Calculations on UNi2Ge2 in I4/mmm with r2SCAN yield a largest atomic moment of 2.36 μB, a magnetisation of 0.00 T, a size of the spin polarisation at Fermi level of 0.0 % and a lead of parallel spins over the best other order of -250 meV per magnetic atom.
Calculations on KNa3Co2O6 in P1 with r2SCAN yield a largest atomic moment of 2.80 μB, a magnetisation of 0.00 T and a lead of parallel spins over the best other order of -306 meV per magnetic atom.
Calculations on CsVF4 in P4/mmm with r²SCAN+U yield a largest atomic moment of 1.50 μB, a magnetisation of 0.00 T and a lead of parallel spins over the best other order of -19 meV per magnetic atom.
With r²SCAN+U, we obtain for BeCrF5 in C2 a largest atomic moment of 2.40 μB, a magnetisation of 0.00 T and a lead of parallel spins over the best other order of -3 meV per magnetic atom.
Calculations on LiEuAs in P-6m2 with r²SCAN+rVV10 yield a largest atomic moment of 6.87 μB, a magnetisation of 1.24 T, a size of the spin polarisation at Fermi level of 100 % and a lead of parallel spins over the best other order of 8 meV per magnetic atom.
Calculations on LiCrPO4 in Fdd2 with r²SCAN+U+rVV10 yield a largest atomic moment of 3.06 μB, a magnetisation of 0.00 T and a lead of parallel spins over the best other order of -3 meV per magnetic atom.
Calculations on Na-ordered P2-NaCo2O4 in Pmmn with r²SCAN+U yield a largest atomic moment of 1.05 μB, a magnetisation of 0.00 T and a lead of parallel spins over the best other order of -18 meV per magnetic atom. In the lab, Na0.5CoO2 (alloy, Pmmn) shows an ordered moment of 0.34 μB (for Co, Co1 site (larger moment), low temperature, neutron diffraction).
With r2SCAN, we obtain for TaNbCo4In2 in R-3m a largest atomic moment of 1.24 μB, a magnetisation of 0.40 T, a size of the spin polarisation at Fermi level of 98 % and a lead of parallel spins over the best other order of 97 meV per magnetic atom.
With r2SCAN, we obtain for Gd6PdGa3 in Amm2 (remark: the magnetic order is undecided) a largest atomic moment of 7.44 μB, a magnetisation of 2.17 T, a size of the spin polarisation at Fermi level of 3 % and a lead of parallel spins over the best other order of 1 meV per magnetic atom.
Calculations on Ca2CuFeN2 in P42/mcm with r2SCAN yield a largest atomic moment of 2.37 μB, a magnetisation of 0.00 T and a lead of parallel spins over the best other order of -30.3 meV per magnetic atom.
With r²SCAN+U, we obtain for LiMnCrF6 in P-421m a largest atomic moment of 4.16 μB, a magnetisation of 0.00 T and a lead of parallel spins over the best other order of -7 meV per magnetic atom. Measurements on LiMnCrF6 (phase not stated) find a saturation moment per atom of 0.456 μB (4.2 K).
With r2SCAN, we obtain for CuZn2Mn3O8 in C2/m a largest atomic moment of 3.20 μB, a magnetisation of 0.32 T and a lead of parallel spins over the best other order of -8.8 meV per magnetic atom.
With r²SCAN+U+rVV10, we obtain for ilmenite-type MnVO3 in P-1 a largest atomic moment of 4.06 μB, a magnetisation of 0.00 T and a lead of parallel spins over the best other order of -6 meV per magnetic atom.
With r2SCAN, we obtain for Mn2TiTaO6 in R3 a largest atomic moment of 4.08 μB, a magnetisation of 0.00 T and a lead of parallel spins over the best other order of -14 meV per magnetic atom.
With r²SCAN+U, we obtain for FeO(OH) in Cm a largest atomic moment of 3.93 μB, a magnetisation of 0.00 T and a lead of parallel spins over the best other order of -159 meV per magnetic atom. In the lab, FeO(OH) (Pnma) shows an ordered moment of 3.8 μB (powder, for Fe, quoted from Bocquet and Kennedy). In the lab, FeO(OH) (goethite, Pnma) shows a saturation magnetisation of 0.0025 T (weak parasitic ferromagnetism, approximate).
With r2SCAN, we obtain for DyScGe in I4/mmm (remark: 4f moments left out) a largest atomic moment of 0.26 μB, a magnetisation of 0.14 T, a size of the spin polarisation at Fermi level of 50 % and a lead of parallel spins over the best other order of 23 meV per magnetic atom.
Calculations on Mn6FeAlSi2 in P21 with r2SCAN (remark: the magnetic order is undecided) yield a largest atomic moment of 3.41 μB, a magnetisation of 0.35 T and a size of the spin polarisation at Fermi level of 13 %.
With r2SCAN, we obtain for beta-CrPO4 in Cmcm a largest atomic moment of 2.39 μB, a magnetisation of 0.00 T and a lead of parallel spins over the best other order of -12 meV per magnetic atom. In the lab, it shows an ordered moment of 2.5 μB (β, CrVO4 type, for Cr, neutron diffraction).
Calculations on Ce2NiN2 in I4/mmm with r2SCAN yield a largest atomic moment of 0.07 μB, a magnetisation of 0.02 T, a size of the spin polarisation at Fermi level of 11 % and a lead of parallel spins over the best other order of 0.0 meV per magnetic atom.
Calculations on Cr2Ni3B6 in Amm2 with r2SCAN yield a largest atomic moment of 1.55 μB, a magnetisation of 0.00 T and a size of the spin polarisation at Fermi level of 0.0 %.
With r²SCAN+rVV10, we obtain for AgRuF7 in P21/m a largest atomic moment of 1.55 μB, a magnetisation of 0.00 T and a lead of parallel spins over the best other order of -47 meV per magnetic atom.
Calculations on LuUO4 in I41/amd with r2SCAN yield a largest atomic moment of 0.90 μB, a magnetisation of 0.16 T and a lead of parallel spins over the best other order of 3 meV per magnetic atom.
With r2SCAN, we obtain for Fe4Co3Ni in R-3m a largest atomic moment of 2.95 μB, a magnetisation of 2.22 T, a size of the spin polarisation at Fermi level of 55 % and a lead of parallel spins over the best other order of 184 meV per magnetic atom.
Calculations on NiMnFeF6 in P312 with r²SCAN+U yield a largest atomic moment of 4.24 μB, a magnetisation of 0.77 T and a lead of parallel spins over the best other order of -28 meV per magnetic atom.
Calculations on MnNbS3 in R32 with r²SCAN+rVV10 yield a largest atomic moment of 4.03 μB, a magnetisation of 0.00 T and a lead of parallel spins over the best other order of -129 meV per magnetic atom.
Calculations on Mn3Ni4Al in Im-3m with r2SCAN yield a largest atomic moment of 3.76 μB, a magnetisation of 1.76 T, a size of the spin polarisation at Fermi level of 47 % and a lead of parallel spins over the best other order of 63.9 meV per magnetic atom.
Calculations on EuAu2Al2 in I4/mmm with r2SCAN yield a largest atomic moment of 6.83 μB, a magnetisation of 0.00 T, a size of the spin polarisation at Fermi level of 0.0 % and a lead of parallel spins over the best other order of -11 meV per magnetic atom.
With r²SCAN+U, we obtain for MgMnFe4O8 in C2/m a largest atomic moment of 4.04 μB, a magnetisation of 0.39 T and a lead of parallel spins over the best other order of -265 meV per magnetic atom.
With r2SCAN, we obtain for MnCoP in P-62m a largest atomic moment of 3.15 μB, a size of the spin polarisation at Fermi level of 49 % and a lead of parallel spins over the best other order of 8 meV per magnetic atom.
Calculations on K3Np4O12 in P4mm with r2SCAN (remark: the magnetic order is undecided) yield a largest atomic moment of 2.07 μB.
Calculations on CaCoF6 in R-3 with r²SCAN+U (remark: the magnetic order is undecided) yield a largest atomic moment of 0.89 μB, a magnetisation of 0.11 T and a lead of parallel spins over the best other order of 0.0 meV per magnetic atom.
With PBE, we obtain for FeTiTa2O8 in P2 a largest atomic moment of 3.40 μB, a magnetisation of 0.00 T and a lead of parallel spins over the best other order of -7 meV per magnetic atom.